DFT results

formula, space group, case, method, remark, result, measured
orthorhombic silver iron gallium telluride AgFe2GaTe4, Fmm2, -, PBEsol+DMFT, not the ground state, largest lasting moment of a d shell in the paramagnet 2.774 μB; largest instantaneous moment of a d shell 2.906 μB, -
zinc-blende MgTe, -, -, HSE, -, volume 33.7 Å³/atom, MgTe (P63mc): volume = 32.42 Å³/atom (diffraction)
Ga2AlB2N5, Imm2, +1.8% shear strain between [010] and [001], DFT-LDA, doubtful, hole mass (harmonic mean over directions) 0.796 m_e, -
monoclinic lead lanthanum niobium oxide Pb2LaNbO6, C2/m, -, r²SCAN, -, volume 15.6 Å³/atom, -
monoclinic Zr2Pb2S7Se, Cm, under 4 GPa, r²SCAN, -, density of states within about 0.4 eV of the Fermi level 0.193 states/eV per atom, -
monoclinic potassium thorium selenide K4ThSe4, C2/m, -, DFT-LDA, doubtful: it includes the strain energy of another functional's geometry, energy of formation -1.38 eV/atom, -
Hf3VS8, R-3m, -, DFT-LDA, doubtful: it includes the strain energy of another functional's geometry, energy of formation -1.46 eV/atom, -
monoclinic Tl2RuCl2Br4, C2/m, (010) in-plane biaxial strain of -2.25%, SOGGA, -, "density of states within about 0.2 eV of the Fermi level 0.534 states/eV per atom; spin polarisation near the Fermi level -78.16 %; largest spin moment on one atom 1.242 μB; energy relative to the unstrained cell 2.774 meV/atom; mean in-plane stress, positive in tension -0.680 GPa", -
Mg3Pb4S7, R-3m, +1.5% shear strain between [1-100] and [0001], HSE, -, calculated band gap 0.40 eV, -
monoclinic FeSbTe, P2_1/c, uniaxial strain ∥ [100]: +0.75%, PET-OMAD-S (machine-learned potential), -, "energy relative to the unstrained cell 0.589 meV/atom; uniaxial stress, positive in tension 1.295 GPa", -
Zr4WMn5, P4/mmm, on the lattice of Ti4WMn5, r²SCAN, -, elastic constant C13 184.4 GPa; elastic constant C33 467.8 GPa; elastic constant C44 71.04 GPa; largest spin moment on one atom 0.977 μB; Poisson's ratio (Hill average) 0.346; longitudinal speed of sound in a polycrystal 6.399 km/s, -
monoclinic tungsten molybdenum niobium oxide WMo2NbO8, P2/m, -, GGA-PBEsol, -, volume 11.0 Å³/atom, -
Sc8Pt4Cu2ZnCd, P2/m, -, HSE, -, density of states within about 0.4 eV of the Fermi level 0.466 states/eV per atom, -
tetragonal Zn-Ti-Pt compound ZnTiPt6, P4/mmm, -, PET-MAD-S 1.6 (machine-learned potential), without LO-TO splitting, top optical phonon 243 cm-1, -
Pb2Mg2SSe3, P4mm, -, GGA-PBEsol, -, volume 24.1 Å³/atom, -
tetragonal strontium hafnium nickel oxide Sr2HfNiO6, P4/mmm, "ordered, space group P4/mmm, 33% unlike pairs", GGA-PBEsol, doubtful, net moment 0.07 μB/atom, -
orthorhombic Fe-Pd-Ni compound FePdNi, Imm2, -, PET-OMat-S (machine-learned potential), without LO-TO splitting, top optical phonon 253 cm-1, -
monoclinic Au-Al compound Au5Al2, C2/c, -, r²SCAN, -, density of states within about 0.4 eV of the Fermi level 0.261 states/eV per atom, -
downeyite (SeO2), -, uniaxial strain ∥ [100]: -1.2%, PBE0, -, calculated smallest direct gap 6.013 eV; median energy of the optical transitions 9.443 eV, -
monoclinic Sr6TeS4Se, C2/m, under 2 GPa, PET-OMat-S (machine-learned potential), -, volume 28.8 Å³/atom, -
9R Li, R-3m, -, MEAM (force field), -, volume 21.3 Å³/atom, "volume = 21.06 Å³/atom (20 K, diffraction)"
rhombohedral Pb4N2HBr, R-3m, -, SevenNet-l3i5 (machine-learned potential), -, volume 21.2 Å³/atom, -
orthorhombic tin selenide SnSe2, Pbca, -, WC, -, calculated band gap 0.00 eV, "SnSe2 (CdI2 type, P-3m1): band gap = 0.97 eV (single crystal, 300 K, indirect, forbidden transitions, optical absorption edge)"
In4TeSeS2, P1, -, rev-vdW-DF2, -, volume 30.1 Å³/atom, -